compound & symmetry & case & functional & remark & workfunction [eV] & experimental value \\
\hline
WC-type WN (11-20) surface & - & 9.9 Å film & PBE+rVV10L & - & 4.54 & WN (phase not stated): work function = 5 eV (capacitor top electrode material) \\
half-Heusler FeTaSb (110) surface & F-43m & 10.5 Å film & DFT-r2SCAN & doubtful & 4.15 & - \\
hcp Ni & P63/mmc & (10-10) surface, 8.6 Å film & DFT-PBE & - & 4.96 & Ni (Fm-3m): work function = 5.1 eV \\
layered TiLiO₂ (11-20) surface & R-3m & 5.8 Å film & DFT-PBEsol & - & 2.91 & - \\
Co & Fm-3m & (111) surface, 6.0 Å film & WC & - & 3.87 & Co (fcc, Fm-3m): work function = 5 eV \\
NbTaN₂ (100) surface & Amm2 & 13.3 Å film & SCAN & - & 4.45 & - \\
WSSe & - & substitutional Cl on the S site in a sheet, 1 in 12 & DFT-r2SCAN & doubtful & 3.53 & - \\
hcp Hf & P63/mmc & (10-10) surface, 10.9 Å film & revPBE & - & 3.79 & Hf (hcp, P63/mmc): work function = 3.9 eV (photoemission) \\
NbVC & P3m1 & (11-20) surface, 4.5 Å film & DFT-PBEsol & - & 3.58 & - \\
Cu₅Mg₃ (010) surface & Amm2 & 6.0 Å film & DFT (LDA) & - & 4.23 & - \\
YTh3 & Pm-3m & (111) surface, 8.6 Å film & r2SCAN+D3(BJ) & - & 3.68 & - \\
2H graphite (C) & - & sheet, 3 layers & rVV10 & - & 4.33 & C (graphene, P63/mmc): work function = 4.5 eV (monolayer, UPS) \\
HfCu₂P₂ (0001) surface & P-3m1 & 12.1 Å film & DFT-PBEsol & - & 4.56 & - \\
hexagonal GaMn₃ (0001) surface & P6₃/mmc & 6.3 Å film & DFT-PBE & not the ground state; doubtful & 4.54 & - \\
Nb₅TaP₆ (010) surface & Imm2 & 15.1 Å film & DFT-PBEsol & - & 4.67 & - \\
FeCrAs (100) surface & P4/nmm & 3.6 Å film & DFT-PBEsol & - & 4.68 & - \\